Computed values

PBEsol gives a S<sub>As</sub> center in Cu<sub>3</sub>K<sub>2</sub>RbAs<sub>2</sub> (R-3m, no. 166) (substitution level 1/8) a computed maximum gap around the Fermi energy of 1.079 eV and a computed energy gap between occupied and unoccupied states of 0.000 eV.

HSE06 gives a Fe<sub>Sn</sub> center in Ruddlesden–Popper Sn<sub>2</sub>Ba<sub>3</sub>O<sub>7</sub> (substitution level 1/4) a computed maximum gap around the Fermi energy of 1.135 eV, a computed energy gap between occupied and unoccupied states of 0.789 eV, a total spin moment m<sub>s</sub> of the cell of 4 μ_B and a highest spin magnetic moment among all atomic sites of 3.629 μ_B.

rev-vdW-DF2 predicts that a neutral V<sub>Os</sub> center in Ga<sub>2</sub>Os (Fddd, no. 70) (36-atom simulation cell, Ga-rich chemical potentials) (remark: doubtful: it includes the strain energy of another functional's geometry) has an E<sub>f</sub> of 1.24 eV.

AK13 predicts that a B<sub>C</sub> center in HfSiC<sub>2</sub> (P-4m2, no. 115) (substitution level 1/16) has a total spin moment m<sub>s</sub> of the cell of 1 μ_B and a highest spin magnetic moment among all atomic sites of 0.380 μ_B.

MACE-MPA-0 (machine-learned potential) predicts that Al5InN5As (Cm) has a polycrystalline P-wave velocity of 7.711 km s⁻¹, a polycrystalline transverse sound velocity of 4.133 km s⁻¹ and a θ<sub>D</sub> from the mean sound velocity of 584.5 K.

LDA predicts that NpSi<sub>2</sub> (neptunium disilicide) (C2/c, no. 15) has an average DOS within approximately ±0.4 eV of the Fermi level of 1.923 states/eV per atom and a highest spin magnetic moment among all atomic sites of 3.248 μ_B.

Experimentally, ZnO (P63mc) has a band gap of 3.37 eV (powder, 10 K, photoluminescence). DD-RSH-CAM predicts that ZnO (Pm-3n) has a computed maximum gap around the Fermi energy of 4.055 eV and a computed energy gap between occupied and unoccupied states of 4.055 eV.

vdW-DF3-opt2 gives a (010)-oriented surface of Al<sub>3</sub>Ga<sub>2</sub>As<sub>5</sub> (Cm, no. 8) (film thickness 6.0 Å) a computed minimum vertical band gap of 0.730 eV.